DFT results

When NiIr₂ [#164] is calculated with optB88-vdW, the total magnetic moment per atom is 0.04 Bohr magnetons per atom.
We ran mBEEF on epsilon-tetramanganese nitride (at 6 gigapascals) and found that its total magnetic moment per atom is 2.77 Bohr magnetons per atom. As measured, Mn4N (ε, Pm-3m) at ambient pressure has a saturation moment per atom of 0.234 μB (77 K).
When CuMnAs [#129] is calculated with PBEsol (remark: not the ground state), the density of states N(E) averaged over approximately EF ± 0.2 eV is 0.649 states/eV per atom, the spin polarisation near the Fermi level is -10.64 % and the largest on-site spin moment is 2.781 Bohr magnetons. Experimentally, CuMnAs (tetragonal Cu2Sb type, P4/nmm) has an ordered moment of 3.6 μB (film, for Mn, 300 K, neutron diffraction).
When CaPtP [P63/mmc] is calculated with r2SCAN, the E_form is -1.26 eV per atom.
When HfZrSe2Te2 [P-3m1] is calculated with vdW-DF3-opt1, the volume per atom is 26.9 A^3/atom.
When Cs₂SnH₆ [#225] is calculated with DD-r²SCANH, the computed band-gap energy is 4.12 eV.
When ordered CdS₀.₅Se₀.₅ [#156] is calculated with M11-L, the computed Eg^dir is 1.354 eV.
We ran HSE06 on Sn₂Si [#156] (remark: doubtful: it includes the strain energy of another functional's geometry) and found that its E_form is 0.14 eV per atom.
When LiHf₂N₃ [#164] is calculated with mBEEF (remark: doubtful), the harmonic mean of the directional hole effective masses is 0.775 mₑ.
When Ru2AuGa4 [I4/mmm] is calculated with HSE06, the density of states N(E) averaged over approximately EF ± 0.2 eV is 0.333 states/eV per atom, the second-order elastic constant C11 is 170.3 GPa, the second-order elastic constant C12 is 180.8 GPa, the second-order elastic constant C13 is 115.9 GPa, the second-order elastic constant C33 is 259.1 GPa and the second-order elastic constant C44 is 77.00 GPa.
We ran r2SCAN on Sr₂CoAuP [#123] and found that its ρ_calc is 5.635 g cm⁻³, its mean nearest-neighbor separation is 2.677 Å, its unit cell dimension a is 5.799 Å, its unit cell dimension c is 4.049 Å and its ⟨d⟩ from the P site to its 2 NNs is 2.024 Å.
When ZrTiMoN₃ [#44] is calculated with PBEsol, the volume per atom is 10.3 A^3/atom.
When ordered RbAuSe₀.₅Te₀.₂₅S₀.₂₅ [#44] is calculated with PBEsol, the effective mass of electrons is 0.39 mₑ.
When ScPd₂Cu [#139] is calculated with r2SCAN, the density of states N(E) averaged over approximately EF ± 0.2 eV is 0.301 states/eV per atom, the mean Fermi speed is 6.848 10⁵ m/s, the Drude ħω_p (rms average over x, y and z) is 5.117 eV, the Drude ħω_p (ab-plane component) is 4.520 eV, the ρ × λ (directional average) is 13.75 10⁻¹⁶ Ω m² and the basal-plane ρλ is 17.54 10⁻¹⁶ Ω m².
When MoVS₂Se₂ [#156] (at 4 gigapascals) is calculated with BEEF-vdW, the density of states N(E) averaged over approximately EF ± 0.2 eV is 0.258 states/eV per atom, the spin polarisation near the Fermi level is -52.91 % and the largest on-site spin moment is 0.815 Bohr magnetons.
We ran r2SCAN on HfTaNbC₃ [#156] (-1.2% (11-20) biaxial strain) and found that its density of states N(E) averaged over approximately EF ± 0.2 eV is 0.260 states/eV per atom, its Drude ħω_p (rms average over x, y and z) is 5.714 eV, its ρ × λ (directional average) is 11.65 10⁻¹⁶ Ω m², its strain energy Es is 6.552 meV per atom and its average in-plane normal stress (+ tensile, − compressive) is -7.934 GPa.
When Sr4P2ClBr [P2/m] is calculated with GAM, the volume per atom is 32.0 A^3/atom.
When Ta2Ti3Ir [R-3m] is calculated with vdW-DF3-opt2, the computed band-gap energy is 0.00 eV.
When CdI2-type silicon(IV) sulfide (uniaxial ε_[11-20] = +1%, ε⊥ = 0) is calculated with r²SCAN+D3(BJ) (remark: without LO-TO splitting), the highest Γ-point phonon frequency is 573 cm-1. When unstrained SiS2 (bulk chain structure of edge-sharing tetrahedra, Ibam) is measured, the highest zone-centre phonon is 630 cm⁻¹ (Raman).
We ran PBEsol+DMFT on half-Heusler TiPdSn and found that its largest long-lived d-shell local moment in the paramagnetic state is 0.000 Bohr magnetons and its largest instantaneous d-shell moment m_inst is 1.638 Bohr magnetons.
We ran PBEsol on BiTeS [#1] and found that its highest Γ-point phonon frequency of the simulation cell is 314.2 cm-1.
We ran WC on Ba3BN3 [P4/mmm] and found that its computed band-gap energy is 0.39 eV.
We ran r2SCAN on AuInTe₂ [#121] and found that its volume per atom is 34.9 A^3/atom.
When K₂MgZnSTe₂ [#8] is calculated with SCAN, the computed band-gap energy is 2.54 eV.
We ran HSE06 on gallium orthotantalate [#65] (uniaxial ε_[010] = +3%, ε⊥ = 0) and found that its computed band-gap energy is 3.71 eV. When unstrained GaTaO4 (P2/c) is measured, the band gap is 4.61 eV (powder, diffuse reflectance).
We ran PBEsol on TaRh [Pnma] and found that its E_form is -0.44 eV per atom.
When SrCdBiF [#129] (under uniaxial strain of +1% in the [110] direction) is calculated with PBEsol, the computed band-gap energy is 0.38 eV.
We ran Stillinger-Weber (force field) on ordered ZnSe₀.₆S₀.₂Te₀.₂ [#8] and found that its G_VRH is 32.13 GPa, its modulus of elasticity (Hill average) is 84.39 GPa, its highest Γ-point phonon frequency of the simulation cell is 427.5 cm-1, its alloy formation enthalpy from the Imm2 parent compounds Zn₅Se₄Te and Zn₅S₄Te is 2.636 meV per atom, its Voigt-Reuss-Hill Poisson ratio ν_VRH is 0.313 and its longitudinal sound speed in the polycrystalline material is 4.796 km/s.
We ran PET-OMat-S (machine-learned potential) on Cr₂Ir [#63] and found that its volume per atom is 12.8 A^3/atom.
When SrCu₃Si₂ [#191] (in the SrPt₃Si₂ lattice) is calculated with HISS, the density of states N(E) averaged over approximately EF ± 0.2 eV is 0.394 states/eV per atom.
When Hf3GeO8 [I-42m] is calculated with HSE06, the computed Eg^dir is 6.571 eV.
When Sr₂CaSbBr₂Cl [#123] is calculated with r2SCAN, the computed band-gap energy is 1.81 eV.